DFT results

Formula; Space group; System; Method; Remark; Result; experiment
cubic PbZrO3; -; -; DFT-PBEsol; -; theoretical band gap 2.23 eV; -
ordered AlP0.8As0.2; I-4; +2.4% strain along the [001] axis, no transverse cell relaxation; PBE+D3(BJ); -; "energy relative to the unstrained cell 4.615 meV/atom; uniaxial stress, positive in tension 2.984 GPa"; -
InGaAsP; Pmm2; -; MS2; doubtful: it includes the strain energy of another functional's geometry; formation energy -0.28 eV/atom; -
Fe2Mn; P-3m1; -; DFT (LDA); "not the ground state; doubtful: it includes the strain energy of another functional's geometry"; formation energy -0.05 eV/atom; -
hcp Fe; -; -; MACE-MPA-0 (machine-learned potential); -; lowest optical phonon at the zone centre (negative if imaginary) 163.6 cm⁻¹; -
MnVO2S2; Pm; P = 8 GPa; DFT (r2SCAN); -; "density of states within about 0.2 eV of the Fermi level 0.394 states/eV per atom; spin polarisation near the Fermi level 78.57 %; largest spin moment on one atom 3.410 μB"; -
Co2Pd; I4/mcm; -; DFT-PBEsol; -; "density of states within about 0.2 eV of the Fermi level 1.237 states/eV per atom; spin polarisation near the Fermi level -76.86 %; largest spin moment on one atom 1.893 μB"; -
ordered Mo0.5W0.5O2; P-6m2; -; rev-vdW-DF2; -; electron effective mass 0.65 m_e; -
SrCu2N2; P2/m; -1.5% biaxial strain in the (010) plane; DFT-PBEsol; -; "longest distance from N to its first shell of neighbours 2.028 Å; strain normal to the (010) plane 0.906 %"; -
SnSi2O6; C222; P = 12 GPa; rigid-ion Morse (force field); -; volume 11.2 Å³/atom; -
Co3Ni; P2/m; -; WC; -; "density of states within about 0.2 eV of the Fermi level 0.829 states/eV per atom; spin polarisation near the Fermi level -62.00 %; largest spin moment on one atom 1.681 μB"; -
InCrO3; R3c; +2% biaxial strain in the (11-20) plane; DFT-PBE; -; "largest spin moment on one atom 2.716 μB; energy relative to the unstrained cell 6.977 meV/atom; mean in-plane stress, positive in tension 5.041 GPa"; unstrained InCrO3 (Pnma): ordered moment = 2.5 μB (for Cr, 1.5 K, neutron powder diffraction)